| Compound | Symmetry | Case | Method | Result | measured |
|---|---|---|---|---|---|
| B2 ScAl | Pm-3m | - | PET-OMat-S (machine-learned potential) | volume per atom 19 Å3/atom | - |
| scrutinyite-type SnO2(010) surface | - | 11.7 Å thick | hybrid DFT (HSE06) | calculated smallest direct gap 2.534 eV | SnO2 (Pbcn): band gap 3.74 eV (film, optical transmission) |
| ZnCdMg2O4(11-20) surface | R3m, No. 160 | 4.7 Å thick | DFT (PBE) | mean nearest-neighbour (NN) spacing 1.960 Å; height difference between the highest and lowest nuclei in the film 3.739 Å; min. internuclear distance 1.816 Å | - |
| Cd2SrSb2 | - | slab cut parallel to the (11-20) plane, ~9 Å thick, outermost Sb replaced by As | DFT (r2SCAN) | electron affinity (EA) 3.0 eV | - |